[OFR2] Sc4S3 in Cmmm, No. 65: density of states within about 0.2 eV of the Fermi level = 0.512 states/eV per atom
[r2SCAN meta-GGA] W2B3 in Imm2, No. 44, -0.5% biaxial strain in the (100) plane: longest distance from W to its first shell of neighbours = 2.400 Å, strain normal to the (100) plane = 0.270 %
[BEEF-vdW] AuAg in I4_1/amd, No. 141, started as I41/amd: elastic constant C13 = 87.42 GPa, elastic constant C33 = 112.5 GPa, elastic constant C44 = 37.85 GPa, Poisson's ratio (Hill average) = 0.381, longitudinal speed of sound in a polycrystal = 3.063 km/s, transverse speed of sound in a polycrystal = 1.344 km/s
[r2SCAN meta-GGA] L12 YPd3 in Pm-3m: density of states within about 0.4 eV of the Fermi level = 0.487 states/eV per atom
[r2SCAN meta-GGA] Ru2Pt2PdMn2Ni in C2/m, on the lattice of Fe2Pt2PdMn2Ni: magnetic moment = 1.25 μB/atom
[r2SCAN meta-GGA] Zr8Pt4Zn3Hg in Immm, No. 71, +1.5% biaxial strain in the (001) plane: lattice constant a = 6.470 Å, lattice constant b = 8.102 Å, lattice constant c = 11.53 Å, density = 10.48 g/cm³, mean distance to the nearest neighbour = 2.852 Å, shortest distance from Pt to its first shell of neighbours = 2.785 Å
[DFT (PBEsol)] Nb2PtSi2 in Immm, No. 71: formation energy = -0.79 eV/atom
[DFT (PBEsol)] Al8PAs3Sb4 in C2, No. 5, -1.5% uniaxial strain along [010]: volume = 25.4 Å³/atom
[rev-vdW-DF2] SrCu4Ge3 in P4/mmm, No. 123: density of states within about 0.2 eV of the Fermi level = 0.400 states/eV per atom
[vdW-DF2] FeWCl7 in P1, No. 1: largest spin moment on one atom = 3.380 μB
[r2SCAN meta-GGA] titanium orthosilicate in Cmmm, No. 65, on the lattice of GeSiO4: theoretical band gap = 1.55 eV
[rev-vdW-DF2] AlN in P63/mmc: theoretical smallest direct gap = 2.595 eV [measured: AlN (F-43m): smallest direct gap = 5.93 eV (film, spectroscopic ellipsometry)]